First-principles data

crystal; space group; case; functional; remark; result; experimental value
InTl2GaSe4; P2/m; +0.5% biaxial strain in the (001) plane; GGA-PBEsol; -; "a-axis length 6.847 angstrom; unit cell dimension b 3.931 angstrom; c-axis length 7.460 angstrom; density 7.519 g/cm³; mean nearest-neighbor separation 2.799 angstrom; minimum first-shell coordination distance d_min of In 2.753 angstrom"; -
AlInNSb; #160; (0001) in-plane biaxial strain of +2%; DFT-LDA; doubtful; "average Fermi velocity 4.010 10⁵ m/s; strain-induced change in total energy 5.837 meV atom⁻¹"; -
orthorhombic perovskite potassium niobium oxide; -; -; GGA-PBE; -; average volume per atom 13.4 Å^3/atom; volume 12.94 Å³/atom (diffraction)
HgSeTe₂Zn₂; #156; (101̄0) in-plane biaxial strain of +1.5%; r²SCAN; -; "c-axis length 10.75 angstrom; density 6.287 g/cm³; mean nearest-neighbor separation 2.597 angstrom; minimum first-shell coordination distance d_min of Hg 2.696 angstrom; maximum first-shell bond length around mercury 2.838 angstrom; out-of-plane strain ε⊥ for the (101̄0) orientation -1.269 %"; -
Cd₂PbS₃; #9; -3.6% uniaxial deformation along [010]; GGA-PBEsol; -; "maximum first-shell bond length around cadmium 2.547 angstrom; mean strain normal to the load axis 1.803 %"; -
ordered W₀.₅Mo₀.₅S₂; -; two-dimensional crystal, uniaxial strain of +1.6% parallel to the shortest primitive vector; HSE06@PBE; -; theoretical E_gap 2.32 eV; -
GeSc₄Te₇; #164; -; vdW-DF-cx; -; me* 0.63 m0; -
Au₂S₄SnZn; #121; -; MACE-MPA-0 (machine-learned potential); -; ΔEf -0.24 eV/atom; -